SrYZn2Ga2 (space group P-3m1) was studied in WC, where its density of states within about 0.2 eV of the Fermi level equals 0.413 states/eV per atom.
Within MEAM (force field), L12 PtNi3 (space group Pm-3m, No. 221) ((001)-plane biaxial strain: +1.5%, cell clamped out of plane) is found to have an energy relative to the unstrained cell of 7.248 meV/atom and a mean in-plane stress, positive in tension of 6.230 GPa.
Cd2SiGeP4 (space group I-4) was studied in DFT-PBEsol, where its computed band gap equals 1.26 eV.
Within optB88-vdW, trigonal CsAgPbF6 (space group P312, No. 149) is found to have a volume of 22.8 Å³ per atom.
Within DFT-HSE06, tetragonal Sc3Ir2Sn (space group P4/mmm, No. 123) is found to have a volume of 18.7 Å³ per atom.
tetragonal Hf2CuNi3Al2 (space group P-4m2, No. 115) was studied in r2SCAN+rVV10, where its density of states within about 0.2 eV of the Fermi level equals 0.582 states/eV per atom.
Within DFT-PBEsol, orthorhombic ordered Ga0.75Al0.25N (space group Amm2, No. 38) (uniaxially strained by -1.5% along [001]) is found to have an energy relative to the unstrained cell of 1.306 meV/atom and a uniaxial stress, positive in tension of -2.397 GPa.
rhombohedral ordered CdS0.4Se0.2Te0.4 (space group R3m, No. 160) was studied in DFT-PBEsol, where its lowest optical phonon at the zone centre (negative if imaginary) equals 21.95 cm⁻¹.
Within DFT (LDA), tetragonal Mg5InZn (space group P4/mmm, No. 123) (remark: doubtful: it includes the strain energy of another functional's geometry) is found to have an energy of formation of 0.00 eV per atom.
Within rev-vdW-DF2, rhombohedral In2B5N6P (space group R3m, No. 160) is found to have a computed band gap of 0.00 eV.
orthorhombic RuIr3 (space group Pmmm, No. 47) was studied in PET-MAD-S 1.6 (machine-learned potential), where its volume equals 14.1 Å³ per atom.
D022 VPt3 (space group I4/mmm) (+3% biaxial strain in the (100) plane, other dimensions held) was studied in DFT-r2SCAN, where its density of states within about 0.2 eV of the Fermi level equals 0.803 states/eV per atom, its mean Fermi velocity equals 3.834 10⁵ m/s, its spin polarisation near the Fermi level equals 46.47 %, its largest spin moment on one atom equals 1.517 μB, its energy relative to the unstrained cell equals 42.19 meV/atom and its mean in-plane stress, positive in tension equals 14.02 GPa. In experiments on unstrained VPt3 (phase not stated), the ordered moment is 1 μB (for V, 1.7 K, atomically ordered).
Within DFT-PBEsol, V2Ag3 (space group I4/mmm) (remark: without LO-TO splitting) is found to have a top optical phonon of 237 cm⁻¹.
Within DFT-PBEsol, tetragonal Li7O2I3 (space group I4/mmm, No. 139) is found to have a volume of 16.2 Å³ per atom.
Ag2H6As2IBr (space group Pm) was studied in DFT-r2SCAN, where its density equals 4.129 g/cm³, its mean distance to the nearest neighbour equals 1.878 Å, its lattice constant a equals 4.390 Å, its lattice constant b equals 6.221 Å, its lattice constant c equals 8.711 Å and its β of the conventional cell equals 102.1 °.
Within DFT-r2SCAN, orthorhombic ordered Sn0.25Si0.75 (space group Pmmn, No. 59) (uniaxially strained by -4.5% along [010]) is found to have a computed smallest direct gap of 0.357 eV.
orthorhombic Mg6La4CuAg (space group Fmm2, No. 42) was studied in DFT-HSE06, where its density of states within about 0.4 eV of the Fermi level equals 0.678 states/eV per atom, its shear modulus (Hill average) equals 18.94 GPa, its Young's modulus (Hill average) equals 48.42 GPa, its highest zone-centre vibration of the computed cell equals 254.4 cm⁻¹, its energy of mixing from Mg3La2Ag and Mg3La2Cu in the Pmm2 structure equals 1.521 meV/atom and its Poisson's ratio (Hill average) equals 0.278.
Within DD-r2SCANH, BaGeTeO6 (space group P-6c2) is found to have a computed band gap of 6.54 eV.
Within DFT-r2SCAN, α-Ti (uniaxially strained by -0.8% along [1-100]) is found to have a resistivity at 300 K of 48.9 μΩ cm. In the lab, unstrained Ti (hcp, P63/mmc) shows a resistivity of 43 μΩ cm (273 K).
orthorhombic Ag2TiSe3 (space group Imm2, No. 44) was studied in DFT-PBEsol, where its hole mass (harmonic mean over directions) equals 0.622 m_e, its shear modulus (Hill average) equals 8.38 GPa, its Young's modulus (Hill average) equals 24.00 GPa, its Poisson's ratio (Hill average) equals 0.432 and its longitudinal speed of sound in a polycrystal equals 3.548 km/s.
Within DFT-HSE06, kesterite Cu2ZnGeSe4 is found to have a computed smallest direct gap of 1.159 eV and a hole mass (harmonic mean over directions) of 0.278 m_e. Experiment gives Cu2ZnGeSe4 (I-4) a band gap of 1.38 eV (powder, diffuse reflectance).
Within DFT-HSE06, zircon (ZrSiO4) ((110) biaxial strain, ε = +2%) is found to have a computed smallest direct gap of 6.662 eV.
orthorhombic Mg2CuPt3Zn6 (space group Imm2, No. 44) was studied in SevenNet-l3i5 (machine-learned potential), where its bulk modulus equals 115 GPa.
Within DFT-PBEsol, orthorhombic CsCdCuSe2 (space group Cmme, No. 67) is found to have a static permittivity of 10.8.
Within LAK, BaSrPdPtH8 (space group Cm) is found to have a mean electron mass of 0.36 electron masses.
rutile-type SiO2 was studied in mBEEF, where its volume equals 7.8 Å³ per atom. When it is measured, the volume is 7.75 Å³/atom (diffraction).
Na7LiS4 (space group Pm) was studied in DFT-HSE06, where its computed band gap equals 3.40 eV.
Within PET-OMat-S (machine-learned potential), BeCdGe2As4 (space group I-42m) is found to have a volume of 23.1 Å³ per atom.
Within DFT-HSE06, monoclinic BaGa2O4 (space group C2, No. 5) is found to have a bulk modulus of 74 GPa.
Lu2Zr2S7 (space group Fd-3m) was studied in DFT-r2SCAN (remark: doubtful), where its hole mass (harmonic mean over directions) equals 0.501 m_e.
Within DFT-r2SCAN, rhombohedral BaIn2SnO6 (space group R3, No. 146) is found to have an energy of formation of -2.05 eV per atom.
orthorhombic TiCuAl (space group Imma, No. 74) was studied in EAM (force field), where its bulk modulus equals 91 GPa.